Calculations on Cd2SnGeO6 (space group R3) (at 4 GPa) with GGA-PBEsol yield a volume of 12 Å^3/atom.

With GGA-PBEsol, we obtain for cubic YB$_6$ (yttrium hexaboride) (space group Pm$\bar{3}$m, #221) (remark: without LO-TO splitting) an ω$_{max}$(Γ) of 1370 cm-1.

With PBE+U, we obtain for orthorhombic BFNi$_2$O$_3$ (space group Pnma, #62) a maximum spin magnetic moment on a single atom of 1.810 Bohr magnetons.

Calculations on monoclinic ordered Mg$_{0.5}$Zn$_{0.5}$O (space group Cm, #8) with r²SCAN yield a minimum distance from Zn to its nearest neighbors of 1.965 angstrom and a maximum first-shell Zn–neighbour separation r$_{max}$ of 1.992 angstrom.

With GGA-PBEsol, we obtain for B20 manganese monosilicide (space group P2$_1$3, #198) (biaxial ε$_∥$ = +0.5%, (001) plane) an average DOS within approximately ±0.2 eV of the Fermi level of 0.668 states/eV per atom, a spin polarization near E$_F$ of -40.65 %, a maximum spin magnetic moment on a single atom of 0.938 Bohr magnetons, a total energy per atom referenced to zero strain of 0.730 meV atom⁻¹ and a mean biaxial stress (tension positive) of 2.230 GPa. As measured, unstrained MnSi (cubic B20, P213) has an ordered moment of 0.4 μB (for Mn, 0 K).

Calculations on trigonal HfZrSnS$_6$ (hafnium zirconium tin sulfide) (space group P3m1, #156) with PBE+D3(BJ) yield a volume of 22 Å^3/atom.

Calculations on monoclinic ordered Hf$_{0.8}$Zr$_{0.2}$O$_2$ (space group C2/m, #12) (5 GPa) with GGA-PBEsol yield a maximum first-shell Hf–neighbour separation r$_{max}$ of 2.168 angstrom and a change in cell volume of -1.775 %.

Calculations on PdNi6AgIn4 (space group Pmm2) with GGA-PBE yield a formation energy of 0.0 eV atom⁻¹.

Calculations on monoclinic ordered GeS$_{0.25}$Se$_{0.25}$Te$_{0.5}$ (space group Pm, #6) (biaxial ε$_∥$ = -1%, (001) plane) with rev-vdW-DF2 yield an electron band mass of 0.22 m_e.

Calculations on a sheet of AlN with r2SCAN+D3(BJ)-ATM yield a mean in-plane stiffness (2D Young's modulus) of 121.7 N/m.

With GGA-PBEsol, we obtain for trigonal C$_5$GeSi$_4$Sn$_2$ (space group P3m1, #156) a volume of 14 Å^3/atom.

Calculations on monoclinic Mo$_3$NbS$_7$Se (space group Pm, #6) (+3% biaxial (001) strain at constant perpendicular cell length) with r2SCAN+rVV10 yield an average DOS within approximately ±0.4 eV of the Fermi level of 0.262 states/eV per atom.

Calculations on monoclinic ordered Mg$_{0.875}$Zn$_{0.125}$O (space group P2/m, #10) with GGA-PBE yield a static dielectric constant ε$_0$ of 12.

With GFN1-xTB (tight binding), we obtain for In5PAs4 (space group I-4m2) (remark: without LO-TO splitting) an ω$_{max}$(Γ) of 334 cm-1.

With GGA-PBE, we obtain for rhombohedral ordered Mg$_{1.5}$Zn$_{0.5}$SiO$_4$ (space group R$\bar{3}$m, #166) (biaxial ε$_∥$ = +0.8%, (0001) plane) an a-axis length of 5.849 angstrom, a lattice parameter c of 13.97 angstrom, a calculated density of 3.881 g/cm^3, an avg. NN distance r$_{NN}$ of 1.801 angstrom, a minimum distance from Si to its nearest neighbors of 1.680 angstrom and a maximum first-shell Si–neighbour separation r$_{max}$ of 1.685 angstrom.

Calculations on hexagonal sodium antimonide (space group P6$_3$/mmc, #194) with SevenNet-l3i5 (machine-learned potential) yield a volume of 30 Å^3/atom. As measured, Na3Sb (P63/mmc) has a volume of 29.48 Å³/atom (diffraction).

Calculations on tetragonal ordered Cs$_{0.5}$Rb$_{0.5}$Cl (space group P4/mmm, #123) with SevenNet-l3i5+D3(BJ) (machine-learned potential) yield a formation energy of -2.1 eV atom⁻¹.

Calculations on Ga8N5As3 (space group P3m1) with rev-vdW-DF2 yield a volume of 18 Å^3/atom.

With GGA-PBEsol, we obtain for hexagonal ZnTe (zinc telluride) (space group P6$_3$mc, #186) a harmonic mean of the directional hole effective masses of 0.212 m_e. As measured, ZnTe (zinc blende, F-43m) has a hole mass of 0.6 m_e (single value).

Calculations on cubic ZrSn$_3$C$_4$ (zirconium tin carbide) (space group P$\bar{4}$3m, #215) with GGA-PBEsol yield an a-axis length of 5.046 angstrom, a calculated density of 6.402 g/cm^3, an avg. NN distance r$_{NN}$ of 2.182 angstrom, a minimum distance from C to its nearest neighbors of 2.179 angstrom and a maximum first-shell C–neighbour separation r$_{max}$ of 2.187 angstrom.

With LDA, we obtain for cubic MnGa intermetallic (space group Pm$\bar{3}$m, #221) (remark: not the ground state) an average DOS within approximately ±0.4 eV of the Fermi level of 1.420 states/eV per atom and a maximum spin magnetic moment on a single atom of 2.753 Bohr magnetons.

With MACE-MPA-0+D3(BJ) (machine-learned potential), we obtain for monoclinic Ga$_2$NP (space group Pm, #6) (biaxial ε$_∥$ = -1%, (100) plane) a volume of 15 Å^3/atom.

Calculations on tetragonal Zr$_2$Fe intermetallic (space group I4/mcm, #140) with r²SCAN yield a volume of 19 Å^3/atom. In the lab, it shows a volume of 19.01 Å³/atom (diffraction).

Calculations on hexagonal SrIn$_2$As$_2$ (strontium indium arsenide) (space group P6$_3$/mmc, #194) (-3.6% axial strain in the [11$\bar{2}$0] direction) with r²SCAN yield an a-axis length of 4.241 angstrom, a lattice parameter c of 18.38 angstrom, a calculated density of 5.543 g/cm^3, an avg. NN distance r$_{NN}$ of 2.779 angstrom, a minimum distance from In to its nearest neighbors of 2.690 angstrom and a maximum first-shell In–neighbour separation r$_{max}$ of 2.790 angstrom. Experiment gives unstrained SrIn2As2 (hexagonal, P63/mmc) a = 4.215, c = 18.067 Å.

Calculations on orthorhombic FeIrNi$_2$ intermetallic (space group Pmm2, #25) with PW91 yield a net magnetization of 1.0 μ_B/atom.

With PBEsol+D3(BJ), we obtain for antifluorite lithium telluride (space group Fm$\bar{3}$m, #225) a volume of 21 Å^3/atom. As measured, Li2Te (Fm-3m) has a volume of 22.93 Å³/atom (diffraction).

Calculations on tetragonal In$_2$AlSb$_3$ (indium aluminum antimonide) (space group I$\bar{4}$m2, #119) with r²SCAN yield a volume of 33 Å^3/atom.

With GFN1-xTB (tight binding), we obtain for SnGe7 (space group Pmm2) a volume of 25 Å^3/atom.

With WC, we obtain for KNbO3 (space group Pm-3m) a volume of 13 Å^3/atom. As measured, KNbO3 (P4mm) has a volume of 12.98 Å³/atom (diffraction).

Calculations on tetragonal Pt$_6$ZnSn intermetallic (space group P4/mmm, #123) with MACE-MPA-0 (machine-learned potential) yield a volume of 16 Å^3/atom.

Calculations on rhombohedral PtNi$_4$ intermetallic (space group R$\bar{3}$m, #166) with GGA-PBE yield a formation energy of 0.0 eV atom⁻¹.

Calculations on PbSn4S5 (space group I4/mmm) with HSE yield a theoretical lowest direct band-gap energy E$_{dir}$ of 0.171 eV.